{"formula": "ZnCd2SeTe2", "sg": "P3m1", "xc": "Stillinger-Weber (force field)", "bulk modulus B0 [GPa]": 49}
{"formula": "Hg2CdMg3Te6", "sg": "Pm", "xc": "SevenNet-l3i5 (machine-learned potential)", "bulk modulus B0 [GPa]": 32}
{"formula": "Al2Ni", "sg": "Fm-3m", "case": "on the lattice of AuAl2", "xc": "SevenNet-0 (machine-learned potential)", "bulk modulus B0 [GPa]": 43}
{"formula": "WHfSi2", "sg": "P-6m2", "xc": "DFT-PBE", "bulk modulus B0 [GPa]": 157}
{"formula": "InCu2ScO4", "sg": "C2/m", "xc": "DFT-PBEsol", "bulk modulus B0 [GPa]": 139}
{"formula": "Fe3Li", "sg": "Pm-3m", "xc": "DFT-PBEsol", "bulk modulus B0 [GPa]": 147}
{"formula": "Al3Te4", "sg": "Fd-3m", "xc": "MACE-MPA-0 (machine-learned potential)", "bulk modulus B0 [GPa]": 51}
{"formula": "B1 indium mononitride", "case": "on the lattice of HfN", "xc": "DFT-PBE", "bulk modulus B0 [GPa]": 265, "observed": "unstrained InN (Fm-3m): bulk modulus = 170 GPa"}
{"formula": "Ni6PtRuSi8", "sg": "Pm", "xc": "MACE-MPA-0 (machine-learned potential)", "bulk modulus B0 [GPa]": 167}
{"formula": "Cs2LiInBr6", "sg": "P4/mmm", "xc": "MACE-MPA-0 (machine-learned potential)", "bulk modulus B0 [GPa]": 14}
{"formula": "SnZrMg4O8", "sg": "F-43m", "xc": "rigid-ion Morse (force field)", "bulk modulus B0 [GPa]": 148}
{"formula": "Ag3Cd2Eu", "sg": "Cmmm", "xc": "SevenNet-0 (machine-learned potential)", "bulk modulus B0 [GPa]": 61}
{"formula": "Pb6Sn3Si", "sg": "R3m", "xc": "PET-OMAD-S (machine-learned potential)", "bulk modulus B0 [GPa]": 35}
{"formula": "Cu6NiPt", "sg": "P4/mmm", "xc": "DFT-PBEsol", "bulk modulus B0 [GPa]": 198}
{"formula": "FeGeSi", "sg": "Ima2", "xc": "PET-OMat-S (machine-learned potential)", "bulk modulus B0 [GPa]": 142}
{"formula": "α-zirconium", "sg": "P63/mmc", "xc": "DFT-PBE", "bulk modulus B0 [GPa]": 94, "observed": "bulk modulus = 95.3 GPa (polycrystal, ultrasonic interferometry)"}
{"formula": "InIrK", "sg": "F-43m", "xc": "SevenNet-0 (machine-learned potential)", "bulk modulus B0 [GPa]": 42}
{"formula": "La2TiNiO6", "sg": "P4/mmm", "xc": "CHGNet 0.3.0 (machine-learned potential)", "bulk modulus B0 [GPa]": 164}
{"formula": "NiZr3Si4", "sg": "Pm", "xc": "PET-OMat-S (machine-learned potential)", "bulk modulus B0 [GPa]": 115}
{"formula": "Zn7SSe6", "sg": "Imm2", "xc": "Stillinger-Weber (force field)", "bulk modulus B0 [GPa]": 69}
{"formula": "Pb2Si6CGe7", "sg": "P3m1", "xc": "PET-OMat-S (machine-learned potential)", "bulk modulus B0 [GPa]": 61}
{"formula": "BiNiRhLi", "sg": "F-43m", "xc": "MACE-MPA-0 (machine-learned potential)", "bulk modulus B0 [GPa]": 101}
{"formula": "nickel", "sg": "Fm-3m", "xc": "DFT-r2SCAN", "bulk modulus B0 [GPa]": 218, "observed": "bulk modulus = 186 GPa (300 K)"}
{"formula": "Al2PAs", "sg": "P-4m2", "xc": "DFT-PBEsol", "bulk modulus B0 [GPa]": 79}
{"formula": "Heusler AlCu2Zr", "xc": "DFT-PBE", "bulk modulus B0 [GPa]": 129}
{"formula": "Mo", "sg": "Im-3m", "xc": "DFT-PBEsol", "bulk modulus B0 [GPa]": 282, "observed": "bulk modulus = 262 GPa"}
{"formula": "Au2Sc", "sg": "P6/mmm", "case": "at 3 GPa", "xc": "DFT-PBEsol", "bulk modulus B0 [GPa]": 135}
{"formula": "TaSrO3", "sg": "Pm-3m", "case": "on the lattice of BaTaO3", "xc": "optB88-vdW", "bulk modulus B0 [GPa]": 152}
{"formula": "ZnCuO2", "sg": "P-6m2", "xc": "DFT-PBE", "remark": "doubtful: the cell is unstable against strain in DFT", "bulk modulus B0 [GPa]": 147}
{"formula": "MnRuSn4", "sg": "I422", "xc": "SevenNet-0 (machine-learned potential)", "bulk modulus B0 [GPa]": 72}
{"formula": "Ru2TaTi", "sg": "Fm-3m", "xc": "MACE-MPA-0 (machine-learned potential)", "bulk modulus B0 [GPa]": 220}
{"formula": "Bi2NdLa", "sg": "R-3m", "xc": "PET-OMat-S (machine-learned potential)", "bulk modulus B0 [GPa]": 48}